Simulation summary

We ran r²SCAN+rVV10 on CdO (Fm-3m) and found that its cell volume per atom is 13.0 Å3/atom. As measured, it has a volume of 12.94 Å³/atom (diffraction).

We ran r2SCAN on Al$_{2}$Ga$_{2}$N$_{3}$Sb (C2, monoclinic) and found that its mean distance between the nitrogen site and the 4 closest atoms is 2.013 angstrom.

When Au$_{2}$F$_{8}$Mg (C2/m, monoclinic) (-3% isotropic strain within the (001) plane) is calculated with r²SCAN+D3(BJ), the longest Au bond length in the first coordination shell is 1.938 angstrom and the strain perpendicular to the (001) plane is 1.751 %.

When RbClF2 (C2/m) is calculated with PET-MAD-S 1.6+D3(BJ) (machine-learned potential), the B$_{0}$ is 17 GPa.

When In3Ga4As7 (R3m) is calculated with PBEsol, the B$_{0}$ is 61 GPa.

We ran r²SCAN+rVV10 on S$_{3}$TeWZr (P3m1, trigonal) and found that its cell volume per atom is 22.1 Å3/atom.

When Mg$_{2}$S$_{3}$SeZn$_{2}$ (P3m1, trigonal) (uniaxially strained by +1% along [11-20]) is calculated with LDA, the calculated band gap is 1.79 eV.

We ran SevenNet-l3i5 (machine-learned potential) on Hg4MgZnSeTe5 (Cm) and found that its cell volume per atom is 34.2 Å3/atom.